compound  symmetry  system  expt.  functional  remark  result
trigonal Ca2SnSe3  No. 164  -  -  DSH  -  computed minimum direct energy gap 2.090 eV
orthorhombic Cu2SiS3  No. 36  +1% uniaxial strain along [100]  -  DFT (LDA)  -  V/N 17 Å³ per atom
monoclinic In3AlN4  No. 6  -  -  DFT-HSE06  -  computed minimum direct energy gap 1.457 eV
rhombohedral NiAl4  No. 166  -  -  DFT-r2SCAN  -  unit-cell edge length a 2.789 angstrom; cell length c 32.22 angstrom; mass per unit volume 3.824 g/cm3; nearest-neighbor distance averaged over all atoms 2.591 angstrom
Ba2SrWO6  Fm-3m  on the lattice of Ba2CaWO6  -  HSEsol  without LO-TO splitting  top zone-centre optical mode 953 1/cm
tetragonal cadmium indium sulfide  No. 87  -  CdIn2S4 (Fd-3m): volume = 22.48 Å³/atom (diffraction)  PET-OMAD-S (machine-learned potential)  -  V/N 25 Å³ per atom
tetragonal RbCl2  No. 139  -  -  B1WC  -  computed minimum direct energy gap 4.216 eV
BaZnCdO3  Imm2  -  -  MACE-MPA-0 (machine-learned potential)  -  excess enthalpy over a mechanical mixture of Immm BaZn2O3 and Immm BaCd2O3 20.12 meV per atom